First-principles data

Compound & Symmetry & System & Theory & Result & measured \\
\hline
tantalum phosphide & P63/mmc & - & PBE & formation energy from the elements -0.88 eV/atom & - \\
ordered Ga0.25In0.75Sb & Amm2 & - & PBEsol & average volume per atom 33.1 Å³/atom & - \\
beta-yttrium disilicate & - & -2% biaxial strain in the (100) plane & SevenNet-l3i5 (machine-learned potential) & average volume per atom 13.1 Å³/atom & unstrained Y2Si2O7 (C2/m): volume 12.92 Å³/atom (280 K, diffraction) \\
Cu2 La1 Sb4 Y1 & P4mm & - & LDA & bulk modulus 82 GPa & - \\